Simulation summary

We ran HSE06 on Ba2MnTeO6 (space group Fm-3m) (remark: not the ground state) and found that its cell volume per atom is 13.9 Å3/atom. As measured, it has a volume of 13.91 Å³/atom (diffraction).
We ran PBEsol on LiLa2CuO2S2 (space group P-4m2, No. 115) ((100)-plane biaxial strain: +1.6%) and found that its cell volume per atom is 16.9 Å3/atom.